With AM05, we obtain for a (010) thin film of Mg2ZnSi (around 8 Å in thickness, indices relative to the ordered structure's axes, outermost Mg exchanged for Al) a density of states within about 0.2 eV of the Fermi level of 0.390 states/eV per atom.
Calculations on Heusler TiNi2Al with EAM (force field) yield a volume of 13.9 Å³ per atom.
Calculations on Sc at the Au position in L12-ordered Au3Cu (sublattice concentration 1/24) with PBEsol yield a density of states within about 0.4 eV of the Fermi level of 0.332 states/eV per atom.
With MACE-MPA-0 (machine-learned potential), we obtain for Hf4NbZn5 [P4/mmm] (remark: doubtful: the cell is unstable against strain in DFT) an elastic constant C44 of 84.81 GPa and a Poisson's ratio (Hill average) of 0.346.
With LDA+U, we obtain for the (100) surface of ZrTiO4 [P-421m] (7.1 Å film) a surface energy of 1.44 J/m².
Calculations on L21 HfNi2Al with PBEsol yield a calculated band gap of 0.00 eV. In the lab, HfNi2Al (Fm-3m) shows a band gap of 0 eV (a metal, no gap).
With rev-vdW-DF2, we obtain for H3SBr [R3m, rhombohedral] a bulk modulus of 16 GPa.
With PBEsol, we obtain for the (010) surface of C54 TiGe2 [Fddd] (6.4 Å film) a density of states within about 0.2 eV of the Fermi level of 0.510 states/eV per atom.
Calculations on a two-dimensional crystal of HfS2 (hafnium disulfide) [R-3m, rhombohedral] (N = 3 layers) with HSE06+D3 yield a calculated band gap of 1.97 eV. Experimentally, bulk HfS2 (CdI2-type layered hexagonal, P-3m1) has a band gap of 2.01 eV (single crystal, 300 K, optical absorption).
Calculations on Sn5GeSe6 [C2/m] with HSE06 yield a calculated band gap of 0.00 eV.
Calculations on CaPd2InGa [P4/nmm, tetragonal] with PBEsol yield a lowest optical phonon at the zone centre (negative if imaginary) of 38.34 cm⁻¹.
Calculations on a neutral In-on-Sn antisite defect in Cu4In3Sn [Pmm2, orthorhombic] (32-atom cell, chemical potentials of the pure elements) with SevenNet-0 (machine-learned potential) yield a formation energy of -0.01 eV.
With N12, we obtain for Co at the Al position in Hf3AlN [Cmcm, orthorhombic] (sublattice concentration 1/6) (remark: doubtful: the cell isn't fully relaxed) a substitution energy of 0.63 eV.
With HSE06, we obtain for HgGeSe(11-20) [P3m1, trigonal] (5.9 Å thin film) (remark: doubtful: this k-mesh is coarse for a metal) an electron affinity of 3.63 eV.
With r2SCAN, we obtain for ZrPtZnIn [F-43m, cubic] a volume of 17.9 Å³ per atom.
With LDA, we obtain for Ge at the Ga position (site 2 of 2) in InGaAl2Sb4 [Amm2, orthorhombic] (sublattice concentration 1/4) (remark: doubtful: it includes the strain energy of another functional's geometry) a substitution energy of 1.02 eV.
Calculations on a (101) thin film of Ti3RuZn2 (roughly 9 Å in thickness, a {310} face of the cubic parent, outermost titanium substituted with zirconium) with PBEsol (remark: doubtful) yield a largest spin moment on one atom of 0.277 μB.
With PBEsol, we obtain for the (110) surface of Zr5RhZn4 [P4/mmm] (7.0 Å film) a surface energy of 1.84 J/m².
Calculations on Fe at the Mo position (site 2 of 2) in ZrMo2ReS8 [Pmm2, orthorhombic] (sublattice concentration 1/4) with HISS yield a density of states within about 0.4 eV of the Fermi level of 0.183 states/eV per atom.
Calculations on a neutral Se-site vacancy (next to 2 Hf and 1 Ta) in HfTaSnSe6 [Cm, monoclinic] (27-atom supercell) with rVV10 yield a mean outward shift of the defect site's first shell of neighbours of 0.343 Å and a largest shift of a host atom of 0.375 Å.
Calculations on Ba3Sr2In4(10-11) [P-3m1, trigonal] (9.2 Å thin film) with WC yield a calculated band gap of 0.00 eV.
Calculations on a two-dimensional crystal of Hf3Zr2S9Te [Cm, monoclinic] (1L) with r2SCAN+rVV10 yield an ionization potential of 5.50 eV.
Calculations on Ga substituting for Al in In2Al [C2/c] (1 in 8) with HSE06 yield a substitution energy of -0.16 eV.
With PET-OMat-S (machine-learned potential), we obtain for ScIn3C2S2 [R-3m, rhombohedral] a shear modulus (Hill average) of 59.06 GPa, a Young's modulus (Hill average) of 148.8 GPa, an elastic constant C11 of 191.5 GPa, an elastic constant C12 of 55.79 GPa, an elastic constant C13 of 59.68 GPa and an elastic constant C33 of 196.5 GPa.
With r2SCAN, we obtain for a neutral Ti-site vacancy in Mg2ZrTiN4 [P2/m, monoclinic] (48-atom supercell) a mean outward shift of the defect site's first shell of neighbours of 0.213 Å and a largest shift of a host atom of 0.233 Å.
With r2SCAN, we obtain for Hf2NiCu3Al2 [P3m1, trigonal] a formation energy of -0.44 eV per atom.
Calculations on the (110) surface of Ta4Mn [I4/m] (10.2 Å film) with HSE06 (remark: doubtful: it includes the strain energy of another functional's geometry) yield a surface energy of 2.94 J/m².
Calculations on Pt2Co2SiGe [P4mm] with PBEsol yield a density of states within about 0.4 eV of the Fermi level of 0.904 states/eV per atom and a largest spin moment on one atom of 0.000 μB.
With r2SCAN, we obtain for a neutral Zr-on-Cu antisite defect in Zr3PdCu2Al3 [P31m, trigonal] (27-atom supercell) a density of states within about 0.4 eV of the Fermi level of 0.576 states/eV per atom.
With PBEsol, we obtain for Sc4Ni5Zn [P4/mmm, tetragonal] a formation energy of -0.45 eV per atom.
With PET-OMat-S (machine-learned potential), we obtain for Pb5SSe3Te [I4mm, tetragonal] a formation energy of -0.51 eV per atom.
Calculations on Nb12AlSi5C6 [P-62m, hexagonal] with MS0 yield a calculated band gap of 0.00 eV.